1. ordered Ge0.5Sn0.5S0.5Se0.5 (#123): PET-OMat-S (machine-learned potential) arithmetic mean of the Voigt and Reuss shear moduli 28.82 GPa, Hill-averaged Young's modulus 74.30 GPa, elastic constant C11 91.49 GPa, elastic constant C12 61.99 GPa, elastic constant C13 18.39 GPa, elastic constant C33 147.8 GPa
2. NaAgCl2 (sodium silver chloride) (#123), superlattice, 1/1 stacking: PET-MAD-S 1.6+D3(BJ) (machine-learned potential) heat of formation -1.42 eV per atom
3. ordered Hf0.25Zr0.25Ti0.5Si (#2), superlattice, 2/2 stacking: r²SCAN ρ_calc 6.162 g/cm3, nearest-neighbor distance averaged over all atoms 2.529 Å, lattice constant a 5.148 Å, cell length b 6.759 Å, cell parameter along the c axis 7.401 Å, Zr–neighbour distance averaged over the 7 closest atoms 2.722 Å
4. MoTe2 (molybdenum telluride), 2D form, bilayer, parallel stacking, Te over Te: DFT-LDA binding energy per unit area between the two layers 0.079 J/m2
5. ZrCl, sheet, two layers, turned 180°, Cl over Zr: GGA-PBEsol (remark: doubtful) electronic density of states near the Fermi level (within about 0.2 eV) 0.250 states/eV per atom
6. SnTe2 (tin telluride), 2D form: MACE-MPA-0 (machine-learned potential) (remark: doubtful: it includes the strain energy of another functional's geometry) heat of formation -0.11 eV per atom
7. PdPtNi2Ge4 (palladium platinum nickel germanide) (#6), superlattice, 2/2 stacking: GGA-PBE electronic density of states near the Fermi level (within about 0.4 eV) 0.314 states/eV per atom
8. Fe-Co-Ag compound Fe2CoAg (#47): GGA-PBE mean atomic volume 13.3 Å3/atom
9. ordered Na0.5Li0.5TaO3 (#146): PBE0@PBE theoretical E_gap 6.01 eV
10. La-Lu-Sc compound La6LuSc (#25), superlattice, 1/1 stacking: r²SCAN mean atomic volume 35.1 Å3/atom
11. AlZnFe2Co4 (P4/mmm), 1 + 1 superlattice: SevenNet-0 (machine-learned potential) bulk modulus K 185 GPa
12. TaSe2 (tantalum selenide), 2D form, untwisted bilayer, Se facing a hollow of the other layer: DFT-LDA workfunction 5.67 eV
13. MnBi2Te4 (manganese bismuth telluride), 2D form, double layer, interlayer rotation 180°, Te–Te eclipsed across the interface: HSE03 theoretical E_gap 1.15 eV
14. CsCl-type KCl: GGA-PBE arithmetic mean of the Voigt and Reuss shear moduli 9.41 GPa, Hill-averaged Young's modulus 24.36 GPa, elastic constant C11 48.98 GPa, elastic constant C12 5.10 GPa, elastic constant C44 4.90 GPa, Poisson's ratio (Hill) 0.294 [expt.: KCl (Fm-3m): shear modulus 10.5 GPa (isotropic-solid value); KCl (NaCl structure, Fm-3m): Young's modulus 24.25 GPa (polycrystal, 298 K, Voigt-Reuss-Hill average of single-crystal constants, from single-crystal elastic constants); KCl (rock salt, Fm-3m): Poisson's ratio 0.28 (298 K, Hill average from single-crystal elastic constants, ultrasonic pulse)]
15. Bi2S3 (bismuth sulfide), 2D form: revPBE+D3(BJ) ionisation energy 6.31 eV
16. 3C-AlN: GGA-PBEsol mean atomic volume 10.5 Å3/atom [expt.: AlN (P63mc): volume 10.43 Å³/atom (diffraction)]